First-principles data

According to PET-OMat-S+D3(BJ) (machine-learned potential), Ba2ZrTiO6 (Pmm2) (at 2 GPa) has a volume per atom of 14 A^3/atom. At the r²SCAN+D3(BJ) level, Al2GaP3 (Cc, monoclinic) (under biaxial strain of +1.5% in the (001) plane) shows a volume per atom of 21 A^3/atom. According to r²SCAN+rVV10, SnZnO2 (P4mm, tetragonal) has a volume per atom of 17 A^3/atom. According to GFN1-xTB (tight binding), ordered Sn0.3Si0.7 (I-4m2, tetragonal) (under uniaxial strain of +1.5% in the [001] direction) has a volume per atom of 25 A^3/atom. Experiment gives unstrained ZnGeN2 (Pna21) a volume of 11.40 Å³/atom (diffraction). According to PET-MAD-S 1.6 (machine-learned potential), zinc germanium nitride (ZnGeN2) (P21/c, monoclinic) (under uniaxial strain of -1% in the [100] direction) has a volume per atom of 12 A^3/atom. According to PBE+D3(BJ), ordered W0.5Mo0.5SSe (P-6m2, hexagonal) (at 4 GPa) has a volume per atom of 17 A^3/atom. Experimentally, unstrained Ti5Ge3 (P63/mcm) has a volume of 16.06 Å³/atom (diffraction). According to PBEsol, Ti5Ge3 (P63/mcm) (-2% biaxial strain in the (0001) plane) has a volume per atom of 15 A^3/atom. At the PET-OMat-S (machine-learned potential) level, La2ScTa (Pmm2, orthorhombic) shows a volume per atom of 27 A^3/atom.